NaHgAuSe2 (Pccm) was studied in r2SCAN+rVV10 shifted to the HSE06 gap, where its theoretical onset above band gap equals 0.27 eV, its onset of direct absorption at 10 per μm equals 2.83 eV, its direct absorption at 589 nm equals 0.00 per μm and its efficiency of an ideal solar cell 0.5 μm thick by direct absorption equals 13.7 %. Pd5Pt5In2 (C2/m) was studied in DFT (r2SCAN), where its interband ε2 (0.5 eV) equals 110, its interband ε2 (0.75 eV) equals 65, its interband ε2 (1 eV) equals 47, its interband ε2 (1.25 eV) equals 34, its interband ε2 (1.5 eV) equals 28 and its interband ε2 (2 eV) equals 19. Within r2SCAN+rVV10, RbTlMgBr6 (P312) is found to have a field gradient Vzz (Rb) of -2.13 ×10²¹ V/m², a field gradient's asymmetry (Rb) of 0.00, a quadrupole coupling size (Rb) of 6.87 MHz, a highest NQR line (Rb) of 3.44 MHz, a field gradient Vzz (Tl) of 0.079 ×10²¹ V/m² and a field gradient's asymmetry (Tl) of 0.00. In the lab, HoNbO4 (C2/c) shows a bulk modulus of 185 GPa (fergusonite, monoclinic, 300 K, high-pressure powder XRD). Within DFT (r2SCAN), HoNbO4 (C2/c) is found to have a shear modulus of 65.6 GPa, a Young's modulus of 173 GPa, a Poisson ratio of 0.32, a density of 7.35 g/cm³, a hydrostatic bulk modulus of 156 GPa and a universal anisotropy index of 0.81.